DFT results

Al₂InPAs₂ [Immm] / PBEsol+SOC (remark: doubtful: it includes the strain energy of another functional's geometry) / E_f -0.18 eV per atom
GeS₂ [I-42d], uniaxially strained by +2.4% along [110] / DD-RSH-CAM / theoretical electronic band gap 4.28 eV; vs experiment: unstrained GeS2 (amorphous): optical gap = 3.2 eV (298 K, approximate)
B3 MgS / PBEsol / average volume per atom 22.5 Å³/atom; vs experiment: MgS (Fm-3m): volume = 17.61 Å³/atom (diffraction)
BiSbSeTe₂ [P2/m], uniaxially strained by -0.75% along [010] / PET-OMAD-S+D3(BJ) (machine-learned potential) / lowest q = 0 optical phonon frequency ν_opt (minus sign if imaginary) 47.76 cm-1
Ga₆InP₇ [Imm2] / HSE06 / E_f -0.48 eV per atom
SnGe₂N₄ [Imma], biaxial ε_∥ = +0.5%, (010) plane / HSE06 / theoretical minimum direct energy gap 2.009 eV
HfSc₄Mg₃ [P4/mmm] / LDA / density of states within about 0.2 eV of the Fermi energy 1.239 states/eV per atom
NiPdIn4 [P4/mmm] / SevenNet-0 (machine-learned potential) / elastic stiffness c44 13.38 GPa / Poisson's ratio (Voigt–Reuss–Hill average) 0.408 / polycrystalline longitudinal sound velocity 3.383 km/s / v_t (polycrystal) 1.333 km/s / θ_D^el 162.5 K
Zn₃BeTe₄ [P-43m] / mBJ / theoretical electronic band gap 2.73 eV
3R-MoSe₂, uniaxially strained by -1.6% along [0001] / r²SCAN+D3(BJ) / theoretical electronic band gap 0.90 eV; vs experiment: MoSe2 (3-layer polytype, R3m): optical gap = 1.51 eV (nanostructure, 2 layers, photoluminescence)
CaO₂ [C2/c] / PET-OMAD-S+D3(BJ) (machine-learned potential) / average volume per atom 12.1 Å³/atom
Y6AlCr2N3 [C2/m] / r2SCAN (remark: not the ground state) / E_f -0.81 eV per atom
delafossite CuYO₂ [R-3m], biaxial ε_∥ = -2%, (11-20) plane / r2SCAN / lowest q = 0 optical phonon frequency ν_opt (minus sign if imaginary) 123.7 cm-1 / ⟨ε_∞⟩ 4.702 / directionally averaged long-wavelength refractive index 2.168
ordered In₀.₂₅Al₀.₅Ga₀.₂₅P₀.₅Sb₀.₅ [Pm] / LDA / lowest q = 0 optical phonon frequency ν_opt (minus sign if imaginary) 46.98 cm-1
Ge₂SnSSe₂ [I4mm] / SevenNet-0 (machine-learned potential) / average volume per atom 25.0 Å³/atom
Cd₂CuAs₂O₈ [P-1] / PBEsol (remark: without LO-TO splitting) / ω_max(Γ) 822 cm-1
ZnPbCs₂F₆ [Fm-3m] / HSE06 / theoretical electronic band gap 5.77 eV
L12 Pd₃Pt / optB86b-vdW / lowest q = 0 optical phonon frequency ν_opt (minus sign if imaginary) 135.4 cm-1
BSe [P-3m1] / PET-MAD-S 1.6+D3(BJ) (machine-learned potential) / average volume per atom 15.7 Å³/atom
In₂ScYN₄ [C2/m], biaxial ε_∥ = -2.4%, (001) plane / MACE-MPA-0 (machine-learned potential) / E_strained − E_unstrained 12.09 meV per atom / ⟨σ_∥⟩ (tension positive) -6.521 GPa
ZnAgPO₄ [I-4], biaxial ε_∥ = +1.6%, (001) plane / MS0 / E_strained − E_unstrained 1.438 meV per atom / ⟨σ_∥⟩ (tension positive) 1.065 GPa
ordered Cd₀.₅Zn₀.₅Se₀.₂₅Te₀.₇₅ [Cm], fixed Mg₂Zn₂SeTe₃ cell / PBEsol / theoretical electronic band gap 0.58 eV
BAl₄Sb₅ [Cm] / PBEsol (remark: doubtful) / ⟨ε_∞⟩ 13.23 / directionally averaged long-wavelength refractive index 3.637
KCdSbCl6 [P312], -3% biaxial strain in the (0001) plane / PBEsol / theoretical minimum direct energy gap 3.436 eV